Computed values

- BaMnRuP2 in P4/nmm: r2SCAN bulk modulus B_0 75 GPa
- K3NaSe2 in P2_1/m, No. 11: r2SCAN+rVV10 bulk modulus B_0 22 GPa
- Tb3GeSe2 in Immm, No. 71: r2SCAN bulk modulus B_0 78 GPa
- LiBa3Pb3 in C2/m: r2SCAN+rVV10 bulk modulus B_0 28 GPa
- LiGdTe2 in R-3m: r2SCAN+rVV10 bulk modulus B_0 36 GPa
- Zr3Si2 in P4/mbm: r2SCAN bulk modulus B_0 138 GPa
- Tl2TeS3 in Pnma: r2SCAN+rVV10 bulk modulus B_0 24 GPa
- SrLaMgRuO6 in P21: r2SCAN bulk modulus B_0 148 GPa
- Bi4SeS5 in P2_1/m, No. 11: r2SCAN+rVV10 bulk modulus B_0 36 GPa
- MgCu7Al5 in Imm2: r2SCAN bulk modulus B_0 122 GPa
- HfZr3O8 in P-1, No. 2: r2SCAN bulk modulus B_0 193 GPa
- MnGa14AlO24 in P1, No. 1: r2SCAN bulk modulus B_0 181 GPa
- Al16Ti7TaO40 in Fmm2, No. 42: r2SCAN bulk modulus B_0 200 GPa
- PtVO4 in I4_1md, No. 109: r2SCAN+U+rVV10 bulk modulus B_0 269 GPa
- TiPtAl in P6_3/mmc, No. 194: r2SCAN bulk modulus B_0 170 GPa
- AgNiPd2O6 in Cmmm, No. 65: r2SCAN bulk modulus B_0 206 GPa
- MgAg3Sn in Cmcm, No. 63: r2SCAN+rVV10 bulk modulus B_0 84 GPa
- monoclinic aluminum niobate in C2/m, No. 12: r2SCAN bulk modulus B_0 193 GPa
- KAlO2 in I-42d: r2SCAN+rVV10 bulk modulus B_0 78 GPa
- MnAl3 in P-1, No. 2: r2SCAN bulk modulus B_0 83 GPa
- CaYO(BO3) in Pnma: r2SCAN bulk modulus B_0 102 GPa
- FeB-type YCu in Pnma: r2SCAN bulk modulus B_0 72 GPa; vs measured: YCu (Pm-3m): bulk modulus = 70.1 GPa (single crystal, from measured single-crystal elastic constants)
- MoIn31Sn16S16 in P2, No. 3: r2SCAN+rVV10 bulk modulus B_0 43 GPa
- Cs6BaBr8 in R-3, No. 148: r2SCAN+rVV10 bulk modulus B_0 15 GPa